Simulation summary

GeSi3O8 (P2/m, No. 10) by CHGNet 0.3.0 (machine-learned potential) => average volume per atom 8.5 Å3/atom
TaNbC2 (P-6m2) by SevenNet-0 (machine-learned potential) => average volume per atom 13.3 Å3/atom
CdSiO3 (R-3), at 2 GPa by GGA-PBE => average volume per atom 10.6 Å3/atom; vs expt.: CdSiO3 (P21/c) at ambient pressure: volume = 12.62 Å³/atom (293 K, diffraction)
Ga3Ti2Hf3 (P63/mcm, No. 193), -0.8% biaxial strain in the (0001) plane by GGA-PBEsol => average volume per atom 17.5 Å3/atom
digallium pentatelluride (Ga2Te5) (I4/m, No. 87) by GGA-PBEsol => average volume per atom 30.2 Å3/atom
h-FeLuO3 (P63cm, No. 185), -0.8% uniaxial strain along [0001] by CHGNet 0.3.0 (machine-learned potential) => average volume per atom 12.3 Å3/atom; vs expt.: unstrained FeLuO3 (Pnma): volume = 10.94 Å³/atom (diffraction)
Sn2Pt (P31m, No. 157) by GGA-PBE => average volume per atom 23.4 Å3/atom; vs expt.: Sn2Pt (Fm-3m): volume = 22.19 Å³/atom (diffraction)
Ge3Sn (C2/m) by GGA-PBEsol => average volume per atom 25.7 Å3/atom
Al5NP2As2 (R3m) by GGA-PBE => average volume per atom 19.7 Å3/atom
Co8WTi3 (R3m, No. 160) by GGA-PBEsol => average volume per atom 11.7 Å3/atom
MoWP2As2 (Cm, No. 8), +1% uniaxial strain along [001] by GGA-PBEsol => average volume per atom 15.7 Å3/atom
YSbTe4 (P-6m2), at 4.5 GPa by SevenNet-0 (machine-learned potential) => average volume per atom 30.8 Å3/atom